NbZrTi₂Si₄ [Pmmm], +2.4% strain along the [001] axis, no transverse cell relaxation | GGA-PBE | density of states N(E) averaged over approximately EF ± 0.2 eV 0.535 states/eV per atom
GeSSe [P3m1] | PBE+D3(BJ) | mass per unit volume 4.887 g/cm^3 | nearest-neighbor distance averaged over all atoms 2.481 Å | unit-cell parameter a 3.513 Å | cell parameter along the c axis 5.840 Å | mean bond length between the Ge site and its 6 nearest neighbours 2.494 Å [measured: GeSSe (α): density 4 g/cm³]
CsI [Fm3̄m], +3% biaxial strain parallel to (001) | GGA-PBEsol | electron band mass 0.35 m_e [measured: unstrained CsI (CsCl type, Pm-3m): electron mass 0.42 m_e (band mass, not polaron mass)]
HfTi3Si4 [Pm], Pm order with 30% unlike pairs | TPSS (remark: doubtful: it includes the strain energy of another functional's geometry) | configurational energy (P21/m ordering taken as zero) -4.161 meV atom⁻¹
La2FeAlO6 [P4/mmm] | r²SCAN | density of states N(E) averaged over approximately EF ± 0.2 eV 0.232 states/eV per atom | spin polarisation near the Fermi level -52.59 %
eta-AuSn₄ [Ccce] | vdW-DF | formation energy 0.03 eV atom⁻¹ [measured: AuSn4 (phase not stated): formation enthalpy -9.25 kcal/mol (298.15 K)]
TmYAg2 [Fm-3m], +1.5% biaxial strain in the (111) plane | PW91 | calculated band gap 0.00 eV
ordered Ga₀.₅Al₀.₅N [Pmc2₁] | GGA-PBEsol (remark: without LO-TO splitting) | highest-frequency Γ mode without LO–TO splitting 713 cm^-1
HfNb3O8 [Pmm2] | GGA-PBE | formation energy -2.62 eV atom⁻¹
CoRu [Cmme] | GGA-PBEsol | magnetic moment per atom 1.13 μB per atom
Pb₂CrReO₆ [Fm3̄m] | GGA-PBEsol (remark: doubtful) | magnetic moment per atom 0.10 μB per atom
NiSi2 [Fm-3m], -4.5% uniaxial strain along [001] | GGA-PBEsol | mass per unit volume 4.910 g/cm^3 | nearest-neighbor distance averaged over all atoms 2.330 Å | d_min(Si–first shell) 2.330 Å | longest center-to-vertex distance in the Si coordination polyhedron 2.330 Å | mean transverse normal strain 1.932 % [measured: unstrained NiSi2 (Fm-3m): density 4.8 g/cm³ (300 K)]
Hg2Mg2S3Se [P3m1] | PET-OMat-S (machine-learned potential) | formation energy -0.74 eV atom⁻¹
NbMo₂ [I4/mmm] | revTPSS | density of states N(E) averaged over approximately EF ± 0.2 eV 0.469 states/eV per atom | average vF 7.790 10⁵ m/s
LaZnPO [P4/nmm], +1% biaxial strain parallel to (100) | GGA-PBE | volume per atom 18.6 Å³ per atom
HfZrNb₂O₈ [C2/m] | GGA-PBE | mass per unit volume 6.464 g/cm^3 | nearest-neighbor distance averaged over all atoms 2.065 Å | unit-cell parameter a 9.775 Å | b-axis lattice constant 6.273 Å | cell parameter along the c axis 4.891 Å | conventional unit cell angle β 91.06 °
Sr₂PbZrO₆ [P4/mmm], P = 4.5 GPa | LDA | calculated band gap 0.92 eV
Zn7S6Se [Imm2], -1.5% biaxial strain in the (001) plane, other dimensions held | LDA | electron band mass 0.17 m_e
Mn₂YNbO₆ [Cc] | GGA-PBE | formation energy -2.35 eV atom⁻¹
monoclinic HfO2 [P21/c], +5.4% shear strain between [001] and [010] | PET-OMAD-S (machine-learned potential) | strain energy 10.25 meV atom⁻¹ | shear component of the stress tensor 5.283 GPa
Ti6TaVC4 [Cm] | GGA-PBE | volume per atom 13.1 Å³ per atom
Heusler TiFe₂Sn [Fm3̄m], -2.4% biaxial strain parallel to (001) | vdW-DF-cx (remark: doubtful: the pseudopotential, basis or grid may have caused an error; without LO-TO splitting) | highest-frequency Γ mode without LO–TO splitting 293 cm^-1
HfZrWMo3 [R3m], -3% biaxial strain in the (0001) plane | GGA-PBEsol | volume per atom 17.2 Å³ per atom
rhombohedral BaTiO₃ | RPBE | volume per atom 14.0 Å³ per atom [measured: volume 12.84 Å³/atom (diffraction)]
rock-salt LaP | PET-OMAD-S (machine-learned potential) | formation energy -1.41 eV atom⁻¹ [measured: formation enthalpy -1.57 eV/atom (NaCl type)]
ordered InTe₀.₅S₀.₅ [Fdd2] | PET-MAD-S 1.6 (machine-learned potential) | volume per atom 29.4 Å³ per atom
AlB₃N₄ [R3m] | MACE-MPA-0 (machine-learned potential) | volume per atom 7.1 Å³ per atom
NbN [Fm3̄m] | GGA-PBE | density of states N(E) averaged over approximately EF ± 0.2 eV 0.435 states/eV per atom | average vF 8.937 10⁵ m/s
ordered Ge₀.₁Si₀.₉ [R3m], (0001)-plane biaxial strain: +3%, cell clamped out of plane | GFN1-xTB (tight binding) | hole effective mass (harmonic mean over directions) 0.311 m_e | strain energy 22.23 meV atom⁻¹ | avg. in-plane stress (+ = tension) 4.780 GPa
ZrTi₂N₃ [I4/mmm], -4.5% strain along the [100] axis, no transverse cell relaxation | MS2 | density of states N(E) averaged over approximately EF ± 0.2 eV 0.354 states/eV per atom
ordered Cd₀.₅Zn₀.₅O [P6₃mc] | GGA-PBE | mass per unit volume 5.958 g/cm^3 | nearest-neighbor distance averaged over all atoms 2.050 Å | unit-cell parameter a 3.432 Å | cell parameter along the c axis 11.46 Å | mean bond length between the O site and its 4 nearest neighbours 2.123 Å
MgZn3S4 [Pmm2], +3% biaxial strain in the (001) plane, other dimensions held | LDA | hole effective mass (harmonic mean over directions) 0.448 m_e | strain energy 17.23 meV atom⁻¹ | avg. in-plane stress (+ = tension) 4.362 GPa